crystal; symmetry; case; measured; functional; net magnetization [μB/atom]
cubic BaFeO3; Pm-3m; at 1.5 GPa; BaFeO3 (cubic perovskite, Pm-3m) at ambient pressure: saturation moment per atom 0.7 μB (powder, in a saturating field, magnetisation); OFR2; 0.70